Q: What does diffusion Monte Carlo on cohesion (with LDA's fixed nodes, against r2SCAN) give for trigonal Be2CaP2 (P-3m1)?
A: The DMC correction to the cohesive energy is -0.30 eV/atom.

Q: What does HSE06 give for rhombohedral lithium niobate (R-3)?
A: The E_f is -2.59 eV/atom.
As measured, LiNbO3 (R3c) has a formation enthalpy of -1338 kJ/mol, or -2.774 eV/atom.

Task: estimate the r²SCAN result for monoclinic BaTlO2Br (C2/m).
Answer: net magnetization 0.00 μB/atom

Q: What does r2SCAN+U+rVV10 give for trigonal W2Mn3Br12 (P3)?
A: The calculated direct band gap is 3.11 eV.

Q: What does r²SCAN give for triclinic BaSrCdC6N6 (P1)?
A: The crystallographic density Dx is 2.65 g/cm^3, the E_hull (compound itself excluded from the hull) is 344 meV/atom and the energy of cohesion is 5.46 eV/atom.

Task: estimate the r2SCAN+rVV10 result for Zr2Co2BiSb (P-4m2).
Answer: volume per atom 18.9 Å^3/atom

Task: estimate the r²SCAN result for monoclinic RuMg2LaO6 (P2_1).
Answer: calculated direct band gap 1.31 eV

Q: What does r²SCAN give for monoclinic Tl4CsF5 (C2/m)?
A: The E_f is -2.04 eV/atom.

Task: estimate the HSEsol result for RbLuSe2 (R-3m).
Answer: calculated direct band gap 3.51 eV, crystallographic density Dx 6.06 g/cm^3 and E_hull (compound itself excluded from the hull) -177 meV/atom

Task: estimate the r2SCAN+rVV10 result for KAgI2 (I-42d).
Answer: E_f -0.93 eV/atom

Task: estimate the GGA-PBE result for tetragonal BaAg2O2 (I4_1/amd).
Answer: volume per atom 19.3 Å^3/atom

Q: What does r²SCAN give for WIrB4 (P-6m2)?
A: The incompressibility is 316 GPa.

Q: What does r²SCAN give for orthorhombic MoThB4 (Cmmm)?
A: The calculated band gap Eg is 0.00 eV.

Q: What does GGA-PBE give for rhombohedral V3B4C (R-3m)?
A: The crystallographic density Dx is 5.31 g/cm^3, the E_hull (compound itself excluded from the hull) is 76 meV/atom, the energy of cohesion is 6.77 eV/atom and the N(EF) is 0.47 per eV per atom.

Task: estimate the r²SCAN result for LiZrSn (P63/mmc).
Answer: crystallographic density Dx 6.16 g/cm^3, E_hull (compound itself excluded from the hull) 26 meV/atom, energy of cohesion 4.03 eV/atom and N(EF) 0.38 per eV per atom

Q: What does r²SCAN give for Li6Hg2S5 (C2/m)?
A: The net magnetization is 0.00 μB/atom.

Task: estimate the r2SCAN+rVV10 result for rhombohedral silver bismuth sulfide (R-3m).
Answer: crystallographic density Dx 7.23 g/cm^3, E_hull (compound itself excluded from the hull) -3 meV/atom and energy of cohesion 3.30 eV/atom
Experimentally, AgBiS2 (matildite, P-3m1) has a density of 6.9 g/cm³.

Task: estimate the a test of r2SCAN's magnetic order (no splitting calculated) result for orthorhombic lithium manganate(V) (Pmn2_1).
Answer: mean altermagnetic spin-splitting energy calculated with the HSE06 hybrid functional 0.000 eV

Q: What does PBEsol+DMFT at 600 K with a fixed double counting give for tetragonal RuCoMnP (P4/nmm) (double counting: fixed, kelvin: 600)?
A: The minimum of the magnetic-ion character at the VBM and at the CBM (DMFT, 0 if gapless or if the gap is set by a wide band) is 0.0 %.

Q: What does r2SCAN+rVV10 give for BiTeI (R3m)?
A: The exfoliation energy per unit area is 14.6 meV Å⁻².

Q: What does r2SCAN+rVV10 give for iridarsenite (iridium diarsenide) (P2_1/c)?
A: The crystallographic density Dx is 10.83 g/cm^3, the E_hull (compound itself excluded from the hull) is -123 meV/atom and the energy of cohesion is 5.13 eV/atom.
As measured, it has a density of 10.9 g/cm³ (iridarsenite, calculated from X-ray cell).

Q: What does r2SCAN+D4 give for triclinic SeCl4SO3 (P-1)?
A: The E_f is -0.79 eV/atom.

Task: estimate the r2SCAN+rVV10 result for triclinic Ti2N2BrF (P-1).
Answer: crystallographic density Dx 3.70 g/cm^3 and energy of cohesion 5.70 eV/atom

Task: estimate the r2SCAN+rVV10 result for orthorhombic cesium tin chloride (Pnma) (NSP calculation).
Answer: calculated direct band gap 1.20 eV
In experiments on CsSnCl3 (cubic perovskite, Pm-3m), the band gap is 2.83 eV (powder, 300 K, UV-visible diffuse reflectance).

Task: estimate the r2SCAN+rVV10 result for orthorhombic HfCu2Tl2Te4 (C222).
Answer: incompressibility 33 GPa

Q: What does r2SCANh give for Mg2PtH4 (I4/mmm)?
A: The crystallographic density Dx is 5.73 g/cm^3 and the E_hull (compound itself excluded from the hull) is 20 meV/atom.

Q: What does diffusion Monte Carlo on cohesion (with LDA's fixed nodes, against r2SCAN) give for trigonal Be2MgP2 (P-3m1)?
A: The DMC correction to the cohesive energy is -0.25 eV/atom.

Q: What does GGA-PBE give for defect chalcopyrite manganese thiogallate?
A: The crystallographic density Dx is 3.43 g/cm^3, the E_hull (compound itself excluded from the hull) is -10 meV/atom and the energy of cohesion is 3.72 eV/atom.
Measurements on MnGa2S4 (α, C2/c) find a density of 3.6 g/cm³ (X-ray density).

Task: estimate the r2SCAN+U+rVV10 result for cubic cesium hexafluoromanganate(IV) (Fm-3m) (remark: the magnetic order is undecided).
Answer: net magnetization 0.33 μB/atom

Task: estimate the r²SCAN result for orthorhombic Cr2VO8As (Amm2).
Answer: net magnetization 0.00 μB/atom

Task: estimate the r2SCAN+U result for triclinic CrCuF6 (P-1).
Answer: net magnetization 0.38 μB/atom

Q: What does r2SCAN+D4 give for PH2Cl (Pnma)?
A: The E_f is -0.28 eV/atom.